According to r2SCAN meta-GGA, Hf2AlN MAX phase (space group P63/mmc) has a theoretical band gap of 0.0 eV. In the lab, BaCeO3 (Pnma) shows an optical gap of 4.1 eV (at an unstated temperature, by optical absorption spectroscopy). According to HSE06 hybrid DFT, cubic BaCeO₃ (barium cerate) (space group Pm3̄m) has a theoretical band gap of 4.3 eV. At the r2SCAN meta-GGA level, pyrochlore Ca₂Ru₂O₇ shows a theoretical band gap of 0.1 eV. According to HSE06 hybrid DFT, triclinic Hf₁₅WO₃₂ (space group P1) has a theoretical band gap of 3.0 eV.